rutile lead dioxide, -0.8% strain applied along the [110] axis by PET-OMat-S (machine-learned potential) -> mean atomic volume 14.8 A^3/atom [experiment: unstrained PbO2 (P42/mnm): volume = 13.87 Å³/atom (diffraction)]
In₄Al₂As₃Sb₃ [Amm2], at 3 gigapascals by r²SCAN -> computed E_gap 0.00 eV